Calculated properties

| compound | symmetry | system | method | remark | result | expt. |
|---|---|---|---|---|---|---|
| ZrMoN2 | P31m | - | PBEsol | - | V/N 11.5 A^3/atom | - |
| SbSeCl | R-3m | Pb_Sb, 1 in every 8 substituted | r2SCAN+rVV10 | doubtful: it includes the strain energy of another functional's geometry | ΔE_sub -0.25 eV | - |
| Y₂AgNi₃Ge₄ (yttrium silver nickel germanide) | C222 | Hf_Y, 1 in every 6 substituted | SevenNet-l3i5 (machine-learned potential) | - | ΔE_sub 1.33 eV | - |
| MoSi2-type Au₂Al | - | As_Al, 1 in every 9 substituted | PBEsol | - | ΔE_sub 1.71 eV | - |
| GeSb2Te4 | R3m | Zn substituting for Sb (site 1 of 2), 1 in 8 | rVV10 | - | calculated E_gap (HOMO-LUMO) 0.000 eV | - |
| CdSnAsSb | R3m | Zn_Cd, 1 in every 7 substituted | HSE06 | - | ΔE_sub -0.16 eV | - |
| TiTe (titanium monotelluride) | P-6m2 | - | PBEsol | - | V/N 20.4 A^3/atom | TiTe (P63/mmc): volume 20.34 Å³/atom (diffraction) |
| Ga₂SiO₅ | Cmcm | - | DD-r2SCANH | - | calculated band gap 6.68 eV | - |
| Ca₆O₅F | C2/m | (0 1 0) slab, 10.1 Å thick layer | AM05 | - | calculated band gap 0.00 eV | - |
| Cu-Ag compound Cu₇Ag | P-6m2 | - | M11-L | - | N(E) within ~0.4 eV of EF 0.283 states/eV per atom | - |
| HfAuN | I4/mmm | (100) surface, 7.7 Å film | r2SCAN | doubtful | N(E) within ~0.2 eV of EF 0.350 states/eV per atom | - |
| fluorite-type PtSn₂ | Fm-3m | In_Pt, 1 in every 8 substituted | OFR2 | doubtful: it includes the strain energy of another functional's geometry | ΔE_sub 2.48 eV | - |
| YWN₃ (yttrium tungsten nitride) | Pmc2₁ | neutral V_N (site 1 of 3), 30-atom simulation cell, with respect to the elemental phases | r2SCAN | - | defect formation energy 2.83 eV | - |
| Bi₂O₂Te (bismuth oxytelluride) | I4/mmm | Ta_Bi, 1 in every 10 substituted | r2SCAN-L | doubtful: it includes the strain energy of another functional's geometry | ΔE_sub -0.82 eV | - |
| WAlN₂ (tungsten aluminum nitride) | P3m1 | neutral Nᵢ, 32-atom simulation cell, with respect to the elemental phases | HSE06 | doubtful: it includes the strain energy of another functional's geometry | defect formation energy 0.87 eV | - |
| Nb₂IrPdSi₂ (niobium iridium palladium silicide) | Pmc2₁ | (0 1 0) slab, 7.3 Å thick layer | HSE06 | doubtful: it includes the strain energy of another functional's geometry | γ_surf 2.96 J/m² | - |
| Ta-Nb-Ru compound Ta₂Nb₂Ru | I4/mmm | (0 0 1) slab, 16.3 Å thick layer | PET-MAD-S 1.6 (machine-learned potential) | - | γ_surf 2.72 J/m² | - |
| MnPt3 | P63/mmc | (0001) surface, 4.5 Å film | HSEsol | - | calculated band gap 0.00 eV | - |
| Ag₂SnSe₃ (silver tin selenide) | Fdd2 | (0 1 0) slab, 19.2 Å thick layer | r2SCAN | - | calculated lowest direct band-gap energy E_dir 0.519 eV | - |
| V2Pd3 | I4/mmm | (110) surface, 7.6 Å film | r2SCAN | doubtful: the cells may be in different spin or electronic states, so their differences needn't come from the stated change | N(E) within ~0.2 eV of EF 0.823 states/eV per atom | - |
| MnTiF6 | Fm-3m | - | HSE06 | doubtful | electron effective mass 3.61 m₀ | - |
| IrPt5Pd4Si5 | C2 | middle pair | PBEsol | - | N(E) within ~0.4 eV of EF 0.331 states/eV per atom | - |
| Mg₃Pb₅S₇Se | Cm | Cl_S (site 7 of 7), 1 in every 21 substituted | PBEsol | doubtful | net spin magnetisation per cell 0.105 Bohr magnetons; largest on-site spin moment 0.003 Bohr magnetons | - |
| Ca2Ir5B4 | Fmmm | Cu substituting for Ir (site 3 of 3), 1 in 15 | HSE06 | - | N(E) within ~0.4 eV of EF 0.135 states/eV per atom | - |